Te substituting for Br in Ac2PH2Br [P-3m1] (1 in 4) was studied in r²SCAN+D3(BJ)-ATM+SOC, where its computed widest gap near the Fermi level equals 1.995 eV and its computed gap between filled and empty levels equals 0.000 eV. Si incorporated on the O sublattice (SiO) in cubic SnO$_2$ [#205] (x_Si = 6.25%) was studied in r2SCAN meta-GGA, where its computed widest gap near the Fermi level equals 1.008 eV and its computed gap between filled and empty levels equals 0.520 eV. Experiment gives undoped SnO2 (rutile, P42/mnm) a band gap of 3.7 eV. Cl incorporated on the S sublattice (ClS) (next to 1 Bi and 2 In) in InBi$_2$S$_4$I [#12] (substitution level 1/24) was studied in HSE06 hybrid DFT, where its computed widest gap near the Fermi level equals 1.899 eV and its computed gap between filled and empty levels equals 0.000 eV. ScLaO$_3$ [#11] was studied in HSE06 hybrid DFT, where its computed widest gap near the Fermi level equals 5.329 eV and its computed gap between filled and empty levels equals 5.329 eV. Experimentally, ScLaO3 (Pnma) has a band gap of 6.0 eV (onset of optical conductivity).